strained cells' levels (r2SCAN, without spin-orbit coupling) run on ZrSnSe₄ in Imm2, orthorhombic finished: deformation potential Ξ of the conduction band = 2.9 eV
r2SCAN meta-GGA run on SmCu4Ag in F-43m finished: line resistivity at 8 nm linewidth and 300 K (square cross-section, r2SCAN with any spin-orbit coupling correction) = 49.6 μΩ-cm, electron Drude lifetime τD at T = 300 K from r2SCAN, with spin–orbit correction if any = 16.4 fs, ρph(77 K) from Ziman's formula (r2SCAN, with any SOC correction) = 5.08 μΩ-cm, Drude plasma frequency from r2SCAN, SOC-corrected where applicable = 3.20 eV, temperature coefficient of the phonon-limited resistivity at 300 K = 0.354 % per K, r2SCAN electrical resistivity anisotropy ratio (max/min, including any SOC correction) = 1.00
r2SCAN meta-GGA run on Rb₃CuO₂ in P4₁2₁2, tetragonal, (001) surface plane finished: γ_surf = 0.36 J/m²
r2SCAN meta-GGA run on Zr3TiGe4O12 in Pm, (100) surface finished: γ_surf = 0.54 J/m²
r2SCAN+rVV10 run on rhombohedral Bi2Te3 in R-3m finished: E_f = -0.27 eV/atom [experiment: formation enthalpy -77.4 kJ/mol (298 K)]
r2SCAN meta-GGA run on Sm2Cu2Cd in P4/mbm finished: CIELAB a* − b* = -8.7
r2SCAN meta-GGA run on MoSi2-type Hf₂Cu in I4/mmm, tetragonal, (110) surface plane finished: γ_surf = 2.09 J/m²
r2SCAN meta-GGA run on CaGa₂Te₄ in Cccm, orthorhombic finished: bulk modulus K = 28 GPa
r2SCAN meta-GGA run on Ca₂Cd₃Se₄S in I4̄m2, tetragonal finished: largest eigenvalue of κ_lat (r2SCAN, phonon BTE, T = 300 K) = 3.58 W m⁻¹ K⁻¹
r2SCAN meta-GGA run on Li2Mg3Si2 in R3m finished: net spin moment = 0.00 μB/atom
r2SCAN meta-GGA run on C15 ScFe₂ finished: mean atomic volume = 14.5 A^3/atom [experiment: volume 14.53 Å³/atom (diffraction)]
r2SCAN meta-GGA run on PdAl₂ in Fm3̄m, cubic finished: E_f = -0.63 eV/atom
r2SCAN meta-GGA run on Ba₂NiTeO₆ in R3̄m, rhombohedral finished: E_f = -2.12 eV/atom
Boltzmann equation in r2SCAN run on ordered InSb₀.₁₂₅As₀.₈₇₅ in F4̄3m, cubic finished: mean phonon Γ/ω at 300 K (r2SCAN BTE) = 1.06 %
r2SCAN meta-GGA run on ordered Ta₁.₅Nb₀.₅C in P3m1, trigonal finished: net spin moment = 0.00 μB/atom
r2SCAN meta-GGA run on HfVO₄ in Cmmm, orthorhombic finished: mean atomic volume = 11.2 A^3/atom
r2SCAN meta-GGA run on Sr₂FeMoO₆ in Fm3̄m, cubic finished: net spin moment = 0.40 μB/atom [experiment: Sr2FeMoO6 (B-site ordered tetragonal double perovskite, I4/m): saturation moment per atom 0.38 μB (ceramic, 5 K, SQUID magnetometry)]
HSE06 hybrid DFT run on MgTiN₂ in I4₁/amd, tetragonal finished: calculated energy band gap = 0.76 eV
r2SCAN meta-GGA run on AgCuCdSnSe₄ in I4̄, tetragonal finished: net spin moment = 0.00 μB/atom
r2SCAN meta-GGA run on L21 Au₂MnAl finished: shear modulus = 25 GPa, E-modulus = 71 GPa
r2SCAN meta-GGA run on KPd₂O₃ in R3̄m, rhombohedral finished: calculated minimum direct band gap = 0.90 eV
r2SCAN+rVV10 run on MgTiIn₂ in P4/mmm, tetragonal finished: planar-surface αs = 41 %, T_vis (daylight, 10 nm thick film) = 13 %, −ε1/ε2 at 633 nm = 0.00, 633 nm reflectivity = 56 %
r2SCAN with the coupling to phonons run on Sc₄GaS₃ in R3̄m, rhombohedral, spin-orbit: if heavy finished: Sommerfeld coefficient γ (r2SCAN, SOC-corrected where applicable) = 14.02 mJ/(mol K²)
r2SCAN meta-GGA run on W₃Mo₄ in I4/mmm, tetragonal, (110) surface plane finished: γ_surf = 3.24 J/m²
r2SCAN meta-GGA run on TaMn₃Ni₁₂ in P4/mmm, tetragonal finished: E_f = -0.23 eV/atom
Boltzmann equation in r2SCAN+rVV10 run on Cu₂BeSiTe₄ in I4̄2m, tetragonal finished: wave-like tunneling fraction of the lattice thermal conductivity at 300 K from the Boltzmann transport equation with r2SCAN = 0.53 %, lattice thermal conductivity anisotropy ratio κ_max/κ_min at 300 K (BTE, r2SCAN) = 1.29, minimum over directions of the lattice thermal conductivity κl at 300 K from r2SCAN Boltzmann transport = 12.27 W m⁻¹ K⁻¹, mean phonon Γ/ω at 300 K (r2SCAN BTE) = 0.86 %, direction-averaged lattice contribution to the thermal conductivity at 300 K from Boltzmann transport theory at the r2SCAN level = 14.64 W m⁻¹ K⁻¹
Boltzmann equation in r2SCAN run on monoclinic BiScO₃ finished: relative coherence contribution to the lattice thermal conductivity at 300 K (r2SCAN) = 19.07 %, lattice thermal conductivity anisotropy ratio κ_max/κ_min at 300 K (BTE, r2SCAN) = 1.33, minimum over directions of the lattice thermal conductivity κl at 300 K from r2SCAN Boltzmann transport = 2.26 W m⁻¹ K⁻¹, mean relative phonon linewidth at 300 K (r2SCAN) = 3.0 %, direction-averaged lattice contribution to the thermal conductivity at 300 K from Boltzmann transport theory at the r2SCAN level = 2.53 W m⁻¹ K⁻¹
PBEsol, from the optical spectrum run on LiMgPtGe in F4̄3m, cubic, wavelength: 633, thickness: 10 finished: ħω_p (Drude) = 6.27 eV
r2SCAN meta-GGA run on BaY₂O₄ in Pnma, orthorhombic, gap: HSE06, wavelength: 589, thickness: 500 finished: calculated Kane energy EP of the lowest direct interband transition = 0.00 eV
r2SCAN meta-GGA run on HfW₇ in P4/mmm, tetragonal, (201) surface plane finished: workfunction = 4.10 eV
r2SCAN meta-GGA run on SrRh₄Si₃ in P2₁/m, monoclinic finished: mass per unit volume = 7.56 g/cc, formation energy ΔEcp relative to the most competing phases = 99 meV atom⁻¹, cohesive energy of the solid = 5.53 eV/atom, density of states at the Fermi level = 0.33 per eV per atom
DFT (PBEsol) run on Y₂AgAl₃ in Cm, monoclinic, wavelength: 633, thickness: 10 finished: average C_abs/V of a small sphere in water (λ = 400–700 nm) = 15.5 μm² per μm³, average C_abs/V of a small sphere in water (λ = 700–1350 nm) = 5.9 μm² per μm³, imaginary part of the interband dielectric function averaged over 800–2500 nm = 36.5